crystal & space group & case & functional & result & measured \\
\hline
orthorhombic lithium aluminum disulfide & Pmc2$_{1}$, #26 & gap: HSE06, wavelength: 589, thickness: 500 & an independent-particle absorption spectrum (r2SCAN+rVV10, shifted to HSE06's gap) & reciprocal dispersive power 27.5 & - \\
orthorhombic CeIr$_{3}$Si$_{2}$ (cerium iridium silicide) & Imma, #74 & - & DFT (PBE) & ΔE$_{f}$ -0.92 eV atom⁻¹ & - \\
orthorhombic CePtSi (cerium platinum silicide) & Pnma, #62 & - & r2SCAN meta-GGA & ΔE$_{f}$ -1.17 eV atom⁻¹ & - \\
Ba3MnTc2O9 & R-3m & - & r2SCAN+U & volume per atom 13.9 Å3/atom & - \\
HgAu2TeS & P31 & - & r2SCAN+rVV10 & ρ 9.04 g/cm^3; E$_{compound}$ − E$_{competing}$ phases 71 meV atom⁻¹; cohesive energy 2.85 eV atom⁻¹ & - \\
NaCaAs & F-43m & - & an optimally tuned hybrid (PBE-based) & tuned short-range exact-exchange mixing parameter 38.7 %; spread of the Wannier function used for tuning 3.02 Å² & - \\
InNbO4 & P2/c & - & DFT (PBE) & volume per atom 12.5 Å3/atom & volume 11.96 Å³/atom (diffraction) \\
SrCa2MgSn2 & I-42d & - & r2SCAN meta-GGA & ΔE$_{f}$ -0.58 eV atom⁻¹ & - \\